DFT results

| Crystal | Space group | System | expt. | Functional | Result |
|---|---|---|---|---|---|
| BiCdLaO | P4/nmm | - | - | r2SCAN | modulus of rigidity (G) 30 GPa; Young's modulus 76 GPa |
| Sn3AlInN4 | Pm | - | - | r2SCAN+rVV10 | E_form -0.34 eV atom⁻¹ |
| Ga2BaGeTe5 | P21 | - | - | r2SCAN | net spin moment 0.00 μB/atom |
| In2FeSi | Cmcm | - | - | r2SCAN | ρ 6.29 g cm⁻³; decomposition energy (negative if stable) 291 meV per atom; atomization energy per atom 3.38 eV atom⁻¹; Fermi-level density of states 0.36 per eV per atom |
| La2VTe4 | Pbam | - | - | r2SCAN+rVV10 | largest local moment 2.58 μ_B; volume magnetization μ0M 0.00 T; E(lowest non-FM order) − E(FM) -6 meV per magnetic atom |
| Be2As2O7 | P-1 | - | - | r2SCAN | r2SCAN electronic dielectric constant 3.70 |
| Fe6Hf3H8 | I41/a | - | - | r2SCAN | ρ 9.37 g cm⁻³; decomposition energy (negative if stable) 134 meV per atom; atomization energy per atom 4.04 eV atom⁻¹; Fermi-level density of states 0.37 per eV per atom |
| BeMnAl2O6 | Pnma | - | - | HSE06 | computed band gap 3.69 eV |
| scheelite-type calcium molybdenum oxide | - | - | formation enthalpy -1545 kJ/mol (298.15 K, solution calorimetry and solubility) | r2SCAN | E_form -2.75 eV atom⁻¹ |
| AlGeO3 | P-31m | - | - | HSE06 | computed direct band gap 5.04 eV |
| FeNi7 | Fm-3m | (111) surface | - | r2SCAN | specific surface energy 2.17 J m-2 |
| BaNa2SiO4 | I-42m | - | - | HSE06 | computed band gap 5.74 eV |